PBE+D3(BJ) run on 1T-tin diselenide (P-3m1) finished: crystallographic density Dx = 6.000 g cm⁻³, mean nearest-neighbor separation = 2.727 Å, a-axis length = 3.835 Å, lattice constant c = 6.011 Å, average distance from the Se site to its 3 nearest neighbors = 2.727 Å [experimental value: density 6.01 g/cm³ (trigonal), a = 3.808, c = 6.129 Å (powder X-ray diffraction)]
DFT-PBEsol run on BaO6PbTi2 (Pmm2), +1% uniaxial strain along [001] (remark: doubtful) finished: directional harmonic mean hole mass ⟨1/mh*⟩⁻¹ = 0.886 m_e
DFT-PBE run on CoCu5Sn6 (P-3m1), -1% uniaxial strain along [1-100] finished: density of states N(E) averaged over approximately EF ± 0.4 eV = 0.454 states/eV per atom, elastic strain energy = 0.489 meV/atom, σ (uniaxial, tension positive) = -0.688 GPa
DFT-PBE run on AlC2Ti (P4/mmm) (remark: without LO-TO splitting) finished: maximum zone-center phonon frequency (no LO-TO splitting) = 592 cm^-1